When GeMnP2 chalcopyrite is calculated with r2SCAN0, the lattice constant a is 5.649 Å and the lattice constant c is 10.569 Å. We ran PBE0 on CrP4 (C2/c) and found that its formation energy is -0.28 eV per atom. When Ag2KPS4 (I-42m) (on the r2SCAN structure) is calculated with G0W0 from PBE, the calculated band gap is 2.23 eV. Experiment gives Ag2KPS4 (I-42m) an optical gap of 2.92 eV (at an unstated temperature, from a Tauc plot). When zinc-blende InP is calculated with DFT (PBEsol), the formation energy is -0.21 eV per atom. Experimentally, InP (F-43m) has a formation enthalpy of -88.7 kJ/mol (298 K). When ZrCl3 (P63/mcm) is calculated with MACE-MPA-0 (a learned potential that was trained on PBE), at its own relaxed structure and not DFT's, the formation energy is -1.76 eV per atom. In experiments on ZrCl3 (phase not stated), the formation enthalpy is -179 kcal/mol (single crystal, 298.15 K). We ran hybrid DFT (HSE06) on BaF4Mg (Cmc21) and found that its calculated least direct gap is 9.23 eV. As measured, it has an optical gap of 9.5 eV (absorption onset from transmission and excitation spectra). We ran MS2 on diaoyudaoite (Al11NaO17) and found that its formation energy is -3.07 eV per atom. We ran HSE06+D3 on BaF4Fe (Cmc21) and found that its volume is 15.1 Å³ per atom. Experimentally, BaF4Fe (Cmc21) has a volume of 15.33 Å³/atom (diffraction). We ran HSE06+D3 on wurtzite CdS (P63mc) and found that its formation energy is -0.74 eV per atom. Experiment gives it a formation enthalpy of -162 kJ/mol (α (hexagonal), 298 K). When B2 RuTi (Pm-3m) is calculated with r2SCAN+rVV10, the cohesive energy is 6.64 eV per atom. When NbI5 (P-1) is calculated with DFT-LDA, the calculated least direct gap is 0.60 eV. When MgBr2 (P-3m1) is calculated with BEEF-vdW, with its ensemble's spread, the formation energy is -1.54 eV per atom. Experiment gives it a formation enthalpy of -123.7 kcal/mol (CdI2 type, 298 K).